Compound  Space group  Case  Functional  Atomic volume [Å^3/atom]  observed
zinc sulfide (ZnS)  P63mc, no. 186  uniaxial [11-20] strain of +1.2%  Stillinger-Weber (force field)  19.8  unstrained ZnS (10-layer polytype, P63mc): volume = 19.76 Å³/atom (diffraction)
Au8Ag3  C2/m  -  vdW-DF-cx  17.1  -
SrCaAgN  Cmcm, no. 63  -  GGA-PBEsol  21.6  -
Mg4SeSTe2  Aem2, no. 39  -  PET-MAD-S 1.6+D3(BJ) (machine-learned potential)  28.2  -
K5H4Br  R-3m, no. 166  -  PET-MAD-S 1.6 (machine-learned potential)  25.3  -
TiPtS2Se2  P-3m1, no. 164  (11-20) biaxial strain, ε = -2.25%  optB88-vdW  20.5  -
RuIrO4  Cmmm, no. 65  uniaxial [010] strain of +3%  rSCAN  10.8  -
Ti3Sn  Pm-3m, no. 221  (001) biaxial strain, ε = -1.6%  SevenNet-0 (machine-learned potential)  17.9  -